Compound & Space group & Case & experimental value & Method & Remark & Calculated band-gap energy [eV] \\
\hline
rutile TiO2 & - & - & band gap = 3.0 eV (rutile, bulk) & r2SCAN+U & - & 2.4 \\
tetragonal Sb2O2Se & I4/mmm, no. 139 & - & - & HSE & - & 0.5 \\
trigonal PtCs2C2 & P-3m1, no. 164 & - & - & HSE & - & 1.9 \\
tetragonal UNa2GeO6 & P42/m, no. 84 & - & - & HSE & - & 4.5 \\
rhombohedral VCuO3 & R3c, no. 161 & - & - & HSE & - & 1.4 \\
V7In & I4/mmm & - & - & GGA-PBEsol & - & 0.0 \\
MgO2 & Pa-3 & - & MgO2 (Pa-3): optical gap = 4.41 eV (nanostructure, UV-Vis absorption) & HSE & - & 6.4 \\
monoclinic Ba2O5S & C2/m, no. 12 & - & - & HSE & - & 5.0 \\
orthorhombic LuPrSe3 & Cmcm, no. 63 & start: r²SCAN & band gap = 1.56 eV (powder, diffuse reflectance) & GW (G0W0 from r2SCAN) & 4f levels left out & 1.6 \\
triclinic La8Sr2GeSi5O26 & P1, no. 1 & - & - & r²SCAN & - & 5.1 \\
triclinic SnRb4O4 & P-1, no. 2 & start: r²SCAN & - & GW (G0W0 from r2SCAN) & - & 4.7 \\
orthorhombic ZnBa2Se3 & Pnma, no. 62 & - & - & DD-RSH-CAM with spin-orbit coupling & - & 3.0 \\
ScInSe2 & R-3m & - & - & HSE & - & 0.5 \\
monoclinic Ni4B3 & - & - & - & r²SCAN & - & 0.0 \\
FeCrTeO6 & P42nm & - & - & HSE & - & 2.8 \\
rhombohedral Sn3Bi2Te6 & R-3m, no. 166 & - & - & HSE & - & 0.6 \\
BiNbO4 & Pnna & - & optical gap = 3.08 eV (at an unstated temperature, by diffuse reflectance, on a polycrystal) & an optimally tuned hybrid with spin-orbit coupling & - & 4.4 \\
tetragonal ZnCuAgSiTe4 & I-4, no. 82 & - & - & HSE & - & 0.9 \\
In2V2O7 & C2/m & - & - & r2SCANh & - & 1.3 \\
tetragonal HfLaTlO4 & P4/nmm, no. 129 & - & - & r2SCAN+rVV10 & - & 2.5 \\
orthorhombic Zn5Rb2As4 & Cmcm, no. 63 & - & - & HSE & - & 1.1 \\
monoclinic BaAs2S4 & P21/c, no. 14 & - & - & HSE & - & 2.2 \\
tetragonal Rh5Ru4 & I4/mmm, no. 139 & - & - & r²SCAN & - & 0.0 \\
Cu2Al2Te3S & C2 & - & - & r²SCAN & - & 1.4 \\
tetragonal Zn3MgTe4 & I-42m, no. 121 & - & Zn3MgTe4 (alloy, F-43m): band gap = 2.4 eV (UV-vis-NIR transmittance) & HSE & - & 2.4 \\
ThCr2Si2-type BaRu2As2 & I4/mmm & no spin & BaRu2As2 (I4/mmm): band gap = 0 eV (a metal, no gap) & r2SCAN+rVV10 & - & 0.0 \\
Sr3Ga2O6 & P21 & - & - & HSE06+D3 & - & 4.4 \\
tetragonal Ga5CuSe8 & P-42m, no. 111 & - & - & HSE & - & 1.5 \\
orthorhombic Al2Ag10Ca & Fmmm, no. 69 & - & - & r²SCAN & - & 0.0 \\
rhombohedral Au31LiS16 & R-3m, no. 166 & spin-restricted & - & B3LYP & - & 3.3 \\
rhombohedral Al2MgSe2S2 & R-3m, no. 166 & - & - & r²SCAN & - & 1.5 \\
monoclinic Au7Y3Si4 & C2/m, no. 12 & - & - & r²SCAN & - & 0.0 \\